[r2SCAN+D3(BJ)] Sb2S3 (antimony trisulfide) (space group R-3m), (0001)-plane biaxial strain: -2.4%: E(ε) − E(0) = 10.67 meV per atom, mean biaxial stress (tension positive) = -2.997 GPa
[MACE-MPA-0+D3(BJ) (machine-learned potential)] Ti2ZrHfO8 (space group I-4): V/N = 10.8 Å³ per atom
[r²SCAN] VNaSeO4 (space group P-3m1): highest spin magnetic moment among all atomic sites = 2.530 Bohr magnetons
[PBEsol] MoWO6 (space group Pmm2), applied [010]–[100] shear of +2.25%: E(ε) − E(0) = 1.528 meV per atom, τ = 1.557 GPa
[PBE] Ta3KO8 (space group Pmmn) (remark: doubtful: it includes the strain energy of another functional's geometry): heat of formation = -2.87 eV atom⁻¹
[MACE-MPA-0 (machine-learned potential)] LaIn2Sn (space group P4/mmm), +0.5% biaxial strain in the (110) plane: E(ε) − E(0) = 0.399 meV per atom, mean biaxial stress (tension positive) = 0.462 GPa
[PET-OMat-S (machine-learned potential)] Ga2InN2As (space group P3m1): V/N = 16.8 Å³ per atom
[SCAN] Ge2Sn (space group Imm2) (remark: doubtful): electronic DOS in a window of about ±0.2 eV centered on the Fermi energy = 0.034 states/eV per atom
[PBE] RuTiCo2Si8 (space group Pmm2): heat of formation = -0.35 eV atom⁻¹
[r²SCAN] Zr2HfPb3S9 (space group Cmmm): conduction-band effective mass = 0.33 m_e
[PBEsol] C15 HfZn2 (space group Fd-3m): Debye temperature derived from elastic moduli = 324.4 K [experiment: Debye temperature = 289 K (cubic Laves, MgCu2 type, calorimetric, low-temperature heat capacity)]
[LDA] GaIn3P4 (space group Cm), (001)-plane biaxial strain: +1.5% (remark: doubtful: the gap is so narrow that the bands may be crossed or inverted): computed minimum direct band gap = 0.124 eV [experiment: In0.75Ga0.25P (P63mc): band gap = 1.6 eV (nanostructure, 10 K, photoluminescence assigned to band-to-band emission)]
[PBE] alpha-gallium phosphate, (0001)-plane biaxial strain: -1.5% (remark: doubtful: the differences between the cells may be largely numerical noise or rounding): conduction-band effective mass = 0.52 m_e
[PBEsol] NbTaN2 (space group C2/m), (001)-plane biaxial strain: -1.5%: lattice parameter a = 12.00 angstrom, lattice parameter b = 2.906 angstrom, lattice constant c = 5.144 angstrom, mass density = 12.26 g cm⁻³, average nearest-neighbor distance = 2.163 angstrom, shortest bond length from N to its first coordination sphere = 2.155 angstrom
[PET-OMat-S (machine-learned potential)] B2 WTa: energy relative to the Cmmm ordering = -29.78 meV per atom
[r²SCAN] YSc2In2N5 (space group Cmmm): V/N = 12.7 Å³ per atom